Calculated properties

Crystal  Symmetry  System  Functional  Remark  Result  lab value
W2MoReS8  P3m1  -  GFN1-xTB (tight binding)  -  electronic density of states near the Fermi level (within about 0.4 eV) 0.276 states/eV per atom  -
manganese(II) orthosilicate  Fd-3m  -  MS2  not the ground state; doubtful: so small a gap may close between the k-points  computed electronic band gap 0.1 eV  -
Sc3AlN4  C2/m  -  HSE06  -  computed electronic band gap 1.4 eV  -
In3Al2As2Sb3  R3m  +2% biaxial strain in the (0001) plane  PBE  -  computed electronic band gap 0.0 eV  -
calcium ruthenium trioxide  Imma  -  r²SCAN  -  electronic density of states near the Fermi level (within about 0.4 eV) 0.308 states/eV per atom; spin polarization near the Fermi level -89.53 %; maximum local spin moment 1.133 μB  -
Hf2GeSiO8  Cmm2  -  SevenNet-l3i5 (machine-learned potential)  -  bulk modulus K 213 GPa  -
rock salt zirconium monophosphide  -  2.5 GPa  r²SCAN  -  unit-cell parameter a 5.260 Å; crystallographic density Dx 5.576 g/cm³; mean NN distance 2.630 Å; minimum first-shell distance around P 2.630 Å; maximum first-shell bond length around phosphorus 2.630 Å; ΔV/V -1.684 %  ZrP (NaCl type, Fm-3m) at ambient pressure: a = 5.27 Å; ZrP (α, Fm-3m) at ambient pressure: density = 5.43 g/cm³ (X-ray)
YSc6InN8  C2/m  uniaxial [001] strain of +2.4%  PBE  -  average volume per atom 12 A^3/atom  -
Ga4P2SbAs  Cm  (001) biaxial strain, ε = +2.4%  PBEsol  -  strain energy per atom 9.965 meV atom⁻¹; mean in-plane stress σ∥ (positive = tensile) 2.944 GPa  -
defect chalcopyrite CdGa2Te4  I-4  -  CHGNet 0.3.0 (machine-learned potential)  -  average volume per atom 34 A^3/atom  volume = 31.32 Å³/atom (diffraction)
cubic lanthanum oxide fluoride  F-43m  -  LDA (VWN)  doubtful: it includes the strain energy of another functional's geometry  ΔE (vs. P4/nmm phase) 40.92 meV atom⁻¹  -
Zn2Ga3AlO8  R-3m  -  PBE  -  computed electronic band gap 2.8 eV  -
RuRh2Ni  P3m1  -  PBEsol  -  average volume per atom 13 A^3/atom  -
rutile GeO2  P42/mnm  -  RPBE  -  single-crystal elastic constant C33 499.6 GPa; single-crystal elastic constant C44 128.3 GPa; VRH Poisson's ratio 0.242; isotropic aggregate VP 7.815 km/s; aggregate shear-wave velocity VS 4.561 km/s; Debye temperature ΘD from the average sound velocity 699.2 K  C33 = 599.4 GPa (rutile structure, 298 K), C44 = 161.5 GPa (rutile structure, 298 K), Poisson's ratio = 0.26 (tetragonal), longitudinal speed of sound = 8.56 km/s (rutile, 293 K, Hill average of single-crystal elastic constants, ultrasonic pulse), transverse speed of sound = 4.902 km/s (rutile, 293 K, Hill average of single-crystal elastic constants, ultrasonic pulse), Debye temperature = 773.3 K (rutile, 293 K, from elastic constants, Hill average of single-crystal elastic constants, ultrasonic pulse)
Na2GaAlO4  P-3m1  -  PBEsol  -  formation energy from the elements -2.0 eV atom⁻¹  -
TiO2  P3121  -0.5% uniaxial strain along [11-20]  GFN1-xTB (tight binding)  -  effective mass of electrons 2.02 m0  unstrained TiO2 (anatase, I41/amd): electron mass = 1 m_e (smallest effective mass, slightly oxygen-deficient)
CsLiH4SO5  Cm  (001) biaxial strain, ε = -3%  PBE  -  εs 6  -
AgCrTe2  R3m  -  LAK  -  electronic density of states near the Fermi level (within about 0.2 eV) 0.085 states/eV per atom; spin polarization near the Fermi level 89.12 %; maximum local spin moment 3.275 μB  -
Cd2SeTe  F-43m  -  LDA  doubtful: the gap is so narrow that the bands may be crossed or inverted  computed electronic band gap 0.0 eV  -
SnGeO4  I-4m2  +2.4% [001] uniaxial strain, lateral dimensions fixed  GW (G0W0@PBE)  -  computed minimum vertical band gap 2.650 eV  -
Ge3Si  P-4m2  -  PBEsol  -  bulk modulus K 75 GPa  -
trinickel tellurate  R3  (0001) biaxial strain, ε = -2%  r²SCAN  -  effective mass of electrons 0.40 m0  -
BiSbGa2Te6  -  2D slab, +6% equibiaxial in-plane strain  HSE06@PBE  -  computed minimum vertical band gap 1.189 eV  -
antifluorite diberyllium carbide  -  uniaxial [111] strain of -2.25%  PET-OMAD-S (machine-learned potential)  -  strain energy per atom 4.893 meV atom⁻¹; uniaxial stress (tension positive) -10.70 GPa  -